{"compound": "double perovskite Sr2YSbO6", "method": "hybrid DFT (HSE06)", "average volume per atom [Å3/atom]": 14.0}
{"compound": "ZrWCoSi2 (1 0 0)", "space_group": "No. 119", "system": "t_film = 3.7 Å", "method": "HISS", "maximum site-projected spin moment [μB]": 1.683}
{"compound": "Ga5PSb4", "space_group": "Imm2", "system": "(100) surface, 4.2 Å film", "method": "DFT (LDA)", "E_vac − E_VBM [eV]": 5.19}
{"compound": "strontium tellurate", "space_group": "No. 60", "expt.": "volume = 15.40 Å³/atom (295 K, diffraction)", "method": "hybrid DFT (HSE06)", "average volume per atom [Å3/atom]": 15.4}
{"compound": "X1-lanthanum oxyorthosilicate", "system": "Hf dopant on a La site (7-fold site), sublattice concentration 1/8", "method": "DFT (r2SCAN)", "remark": "doubtful: the result may have an error that comes from the set-up or the analysis", "maximum site-projected spin moment [μB]": 0.093}
{"compound": "CaAs2", "space_group": "P21/m", "system": "(010) surface, 7.5 Å film", "method": "WC", "E_vac − EF [eV]": 3.92}
{"compound": "MgPb2Se3", "space_group": "P-3m1", "system": "Bi substituting for Se (next to 6 Pb), 1 in 12", "method": "DFT (r2SCAN)", "energy of substitution [eV]": 2.54}
{"compound": "ordered Hf0.5Ti1.5CN", "space_group": "No. 99", "method": "DFT (PBEsol)", "average DOS within approximately ±0.2 eV of the Fermi level [states/eV per atom]": 0.278, "G_Hill [GPa]": 202.4, "aggregate Young's modulus Y (VRH) [GPa]": 486.1, "second-order elastic constant C11 [GPa]": 518.6, "second-order elastic constant C12 [GPa]": 162.4, "second-order elastic constant C13 [GPa]": 117.3}
{"compound": "ordered AuBr0.5I0.5", "space_group": "No. 101", "system": "two-dimensional structure, thickness of 4 layers", "method": "HSE06+D3(BJ)", "calculated minimum vertical band gap [eV]": 1.350}
{"compound": "Hf3RhCo2Al3", "space_group": "P-62m", "method": "DFT (LDA)", "remark": "doubtful: it includes the strain energy of another functional's geometry", "enthalpy of formation [eV atom⁻¹]": -0.68}
{"compound": "ordered Sr0.2Ca0.8S (1 0 0)", "space_group": "No. 12", "system": "t_film = 5.8 Å", "method": "DFT (LDA)", "E_vac − E_VBM [eV]": 4.33}
{"compound": "Fe2Pd7", "space_group": "No. 69", "method": "DFT (PBEsol)", "cell parameter a [Å]": 3.859, "unit cell dimension b [Å]": 11.28, "unit-cell parameter c [Å]": 11.61}